Simulation summary

According to DFT-r2SCAN, ordered W0.75Mo0.25O2 [P3m1, no. 156] has a largest atomic moment of 1.12 μB, a magnetisation of 0.17 T, a size of the spin polarisation at Fermi level of 99 % and a lead of parallel spins over the best other order of 4 meV per magnetic atom.

At the DFT-HSE06 level, Tl2MnPdF6 [P4/mmm, no. 123] shows a largest atomic moment of 4.23 μB, a magnetisation of 0.00 T and a lead of parallel spins over the best other order of -138 meV per magnetic atom.

According to DFT-r2SCAN, Cs6AuO2I [P-6m2, no. 187] has a net moment of 0.00 μB/atom.

According to r²SCAN+U, K2NiMnCl6 [P4/mmm, no. 123] has a net moment of 0.00 μB/atom.

At the DFT-r2SCAN level, LiTaS3 [Cm, no. 8] shows a volume of 20.3 Å³/atom.

According to r²SCAN+D4, PH3 (phosphorus trihydride) [P213, no. 198] has a net moment of 0.00 μB/atom.

At the r²SCAN+rVV10 level, LiAlCl4 [P21/c] shows a volume of 23.2 Å³/atom. In experiments on it, the volume is 24.63 Å³/atom (diffraction).

According to DFT-r2SCAN, LiMgBO3 (lithium magnesium borate) [C2/c, no. 15] has a volume of 9.4 Å³/atom.